Computed values

formula & space group & case & expt. & functional & volume [Å^3/atom] \\
\hline
Ca$_{3}$Rh$_{2}$P$_{2}$ & #57 & - & - & DFT-r2SCAN & 19.8 \\
CsFe$_{2}$S$_{3}$ & #63 & - & volume 25.18 Å³/atom (diffraction) & DFT-r2SCAN & 26.2 \\
CuGeAsTe & #160 & - & - & r2SCANh & 24.3 \\
La$_{4}$Sb$_{2}$O & #139 & - & - & r2SCAN+rVV10 & 28.8 \\
ordered Al$_{2}$CSe$_{0.5}$S$_{0.5}$ & #82 & - & - & DFT-r2SCAN & 15.8 \\
Ni$_{40}$Si$_{16}$O & #12 & non-spin-polarized & - & DFT-r2SCAN & 10.8 \\
Cu4Al4(SO4)7(SeO4) & Cm & - & - & r2SCANh & 12.6 \\
Cu$_{2}$InBSe$_{4}$ & #121 & - & - & DFT-r2SCAN & 20.4 \\
Ba$_{3}$SrNb$_{2}$O$_{9}$ & #194 & - & volume 16.33 Å³/atom (diffraction) & DFT-r2SCAN & 16.6 \\
beta-Mg$_{2}$P$_{2}$O$_{7}$ & - & - & volume 10.69 Å³/atom (diffraction) & DFT-r2SCAN & 10.6 \\
Hf3InC & Pm-3m & no spin & - & DFT-r2SCAN & 18.2 \\
KMo$_{3}$Te$_{3}$ & #176 & - & - & r2SCAN+rVV10 & 26.5 \\